Simulation summary

Task: estimate the DFT (PBEsol) result for ScTiIr2 (Cmmm, orthorhombic) (fixed ScHfIr2 cell).
Answer: phonon-limited resistivity at 300 K 33.8 μΩ cm

Task: estimate the AFQMC result for AlSiAs (Cm, monoclinic).
Answer: cohesive energy 4.128 eV/atom

Task: estimate the DFT (PBEsol) result for NaCl-type CdS (+1% (001) biaxial strain).
Answer: energy relative to the unstrained cell 1.696 meV/atom and mean in-plane stress, positive in tension 1.476 GPa

Task: estimate the HSE06+D3(BJ) result for Zr2PS2 (C2/m, monoclinic).
Answer: calculated band gap 0.00 eV

Q: What does DFT (r2SCAN) give for ZrPtSTeSe2 (Cm, monoclinic)?
A: The calculated band gap is 0.00 eV.

Task: estimate the optB88-vdW result for BaMg2Sb2 (I4/mmm, tetragonal).
Answer: volume 31.2 Å³ per atom
In experiments on BaMg2Sb2 (P-3m1), the volume is 31.92 Å³/atom (diffraction).

Q: What does optB86b-vdW give for RuPt2AgAl2 (P-4m2, tetragonal)?
A: The formation energy is -0.16 eV per atom.

Task: estimate the DFT (PBEsol) result for Zn2SiO4 (I-42m, tetragonal) (under uniaxial strain of +1% in the [001] direction).
Answer: energy relative to the unstrained cell 0.132 meV/atom and uniaxial stress, positive in tension 0.471 GPa

Q: What does DFT (PBEsol) give for Ta2O5 (Cmmm, orthorhombic) (+1% (001) biaxial strain)?
A: The volume is 14.1 Å³ per atom.
In experiments on unstrained Ta2O5 (Pmmm), the volume is 12.73 Å³/atom (diffraction).

Q: What does DFT (PBEsol) give for AgIO3 (R3m, rhombohedral)?
A: The electron effective mass is 0.54 electron masses.

Q: What does DFT (PBEsol) give for BaNiF6 (R-3, rhombohedral) (remark: doubtful)?
A: The lattice constant c is 14.20 Å.

Q: What does PET-OMat-S (machine-learned potential) give for V2Sn (I4/mmm, tetragonal) (+2% biaxial (100) strain at constant perpendicular cell length) (remark: without LO-TO splitting)?
A: The highest zone-center phonon is 270 cm⁻¹.

Task: estimate the DFT (r2SCAN) result for zincblende BeSe (F-43m, cubic) (+2.25% shear deformation between [001] and [110]).
Answer: mean distance to the nearest neighbour 2.224 Å, shortest distance from Se to its first shell of neighbours 2.224 Å and longest distance from Se to its first shell of neighbours 2.252 Å

Q: What does DFT (PBEsol) give for Cu3Sn (P6_3/mmc, hexagonal) (+0.75% shear deformation between [1-100] and [11-20]) (remark: without LO-TO splitting)?
A: The highest zone-center phonon is 229 cm⁻¹.

Q: What does DFT (r2SCAN) give for Ta4Nb2C3 (P3m1, trigonal)?
A: The density of states within about 0.2 eV of the Fermi level is 0.242 states/eV per atom.

Q: What does hybrid DFT (HSE06) give for V2B3 (Cmcm, orthorhombic) (under uniaxial strain of +2% in the [100] direction)?
A: The calculated band gap is 0.00 eV.

Q: What does r2SCAN+D3(BJ) give for Au2AgAl (P4/mmm) (on the lattice of Au2AgZn)?
A: The density of states within about 0.2 eV of the Fermi level is 0.233 states/eV per atom and the mean Fermi velocity is 11.04 10⁵ m/s.

Q: What does DFT-LDA give for NiPd5 (Cmmm, orthorhombic)?
A: The density of states within about 0.2 eV of the Fermi level is 1.923 states/eV per atom, the spin polarisation near the Fermi level is -42.59 % and the largest spin moment on one atom is 0.842 μB.

Q: What does DFT (PBEsol) give for Al2BP2As (I-4m2, tetragonal) (-2.4% biaxial (001) strain at constant perpendicular cell length)?
A: The energy relative to the unstrained cell is 14.46 meV/atom and the mean in-plane stress, positive in tension is -5.636 GPa.

Q: What does DFT (r2SCAN) give for ordered In0.6Al0.4P0.8Sb0.2 (Imm2, orthorhombic) (+1.6% uniaxial deformation along [100], cell otherwise fixed)?
A: The calculated smallest direct gap is 1.048 eV.

Task: estimate the HSE06+D3 result for RbH2I (Pmmn, orthorhombic) (fixed CsH2I cell) (remark: without LO-TO splitting).
Answer: highest zone-center phonon 4336 cm⁻¹

Task: estimate the LAK result for Heusler Co2MnGa (Fm-3m).
Answer: magnetic moment 1.33 μB per atom
In experiments on Co2MnGa (Fm-3m), the saturation moment per atom is 1.01 μB (L21, spontaneous magnetisation at 4.2 or 5 K).

Task: estimate the DFT (r2SCAN) result for half-Heusler ZrPtPb.
Answer: hole mass (harmonic mean over directions) 0.316 m_e, shear modulus (Hill average) 58.39 GPa, Young's modulus (Hill average) 152.9 GPa, elastic constant C11 202.3 GPa and elastic constant C12 99.82 GPa

Task: estimate the DFT (r2SCAN) result for ordered KI1.5Cl0.5 (P-1, triclinic).
Answer: elastic Debye temperature 109.2 K

Q: What does HISS give for ZrAg2In4 (P4/mmm, tetragonal)?
A: The volume is 22.0 Å³ per atom.

Q: What does hybrid DFT (HSE06) give for BaLi2Te2 (I4/mmm, tetragonal)?
A: The calculated band gap is 2.05 eV.

Task: estimate the hybrid DFT (HSE06) result for CsRbScInO4 (P2/m, monoclinic).
Answer: calculated smallest direct gap 4.403 eV

Task: estimate the DFT (PBEsol) result for K2NiF4-type Ba2SnO4 (under uniaxial strain of -0.5% in the [001] direction).
Answer: calculated smallest direct gap 3.119 eV

Task: estimate the ωB97X result for CsKZnSiTe4 (I222, orthorhombic).
Answer: calculated band gap 6.12 eV

Task: estimate the DFT (PBEsol) result for KAgSiF6 (P312, trigonal).
Answer: shear modulus (Hill average) 9.02 GPa, Young's modulus (Hill average) 24.23 GPa, elastic constant C11 59.04 GPa, elastic constant C12 44.68 GPa and elastic constant C13 12.45 GPa

Q: What does DFT (PBEsol) give for YSc2Ni3 (P4/mmm, tetragonal)?
A: The bulk modulus is 109 GPa.

Task: estimate the DFT (r2SCAN) result for In3Al2As3Sb2 (R3m) (+1.5% biaxial strain in the (10-10) plane) (remark: without LO-TO splitting).
Answer: highest zone-center phonon 349 cm⁻¹